crystal  space group  case  functional  remark  net magnetic moment [μB/atom]  expt.
Cr2NiAu  P4/mmm  +2.4% uniaxial strain along [110], other dimensions held  rev-vdW-DF2  -  0.0  -
MnPdP  Pmmn  spins up-down-up-down  DFT-LDA  -  0.0  -
RuNiCo4  C2/m  -  GGA-PBEsol  -  1.3  -
α-Sr2CrO4  #139  UUD spin structure  HSE03  -  0.1  -
Ni5CoCu4Bi2  #8  -  GGA-PBEsol  -  0.2  -
Co3AlCu2  #38  -  GGA-PBEsol  -  0.7  -
TiWCo9Cu  R3m  -0.75% uniaxial strain along [1-100]  r²SCAN  doubtful  0.9  -
Fe5Ge  #164  +1% (11-20) biaxial strain  r²SCAN  -  2.1  -
Sn2MnSe3S3  #8  +1.5% (001) biaxial strain, out-of-plane dimension fixed  r²SCAN+rVV10  -  0.3  -
Eu3TiPt4  #123  -  HSE  -  2.6  -
manganese disulfide (MnS2)  #186  -3.6% (0001) biaxial strain  optPBE-vdW  -  0.9  -
VSn4Te10  P-3m1  -1% uniaxial strain along [11-20]  rVV10  -  0.1  -
CoPd3  #166  under 5 GPa pressure  GGA-PBEsol  -  0.7  CoPd3 (phase not stated) at ambient pressure: saturation moment per atom = 0.84 μB
FeMnNi3  #63  under 7.5 GPa pressure  GGA-PBEsol  doubtful: it relaxed to a cell whose proportions differ from the given one's by over 8%  1.0  -
HfTaCr2C4  #166  -  GGA-PBEsol  -  0.4  -
IrMn  P4/mmm  +1.5% biaxial strain in the (001) plane  BEEF-vdW  -  0.0  -
CrMnPt4Al2  #123  -  WC  not the ground state  0.9  -
CoRu5Sn6  C2/m  -  PBEsol+SOC  doubtful  0.2  -
MnIrCoAl  #129  -  MS-B86bl  -  1.1  -
FeCo3  #59  under 7.5 GPa pressure  BEEF-vdW  -  1.0  -
FeNi  #221  -  WC  -  1.7  Fe0.5Ni0.5 (alloy, Fm-3m): saturation moment per atom = 1.65 μB (magnetisation)
Ti2TaV3C4  P-3m1  -  WC  -  0.2  -
C12H12Br2Cl2CuN2  P-1  +3% biaxial strain in the (001) plane  r²SCAN+D3(BJ)  -  0.0  -
LuVF6  #225  -  TPSS  -  0.2  -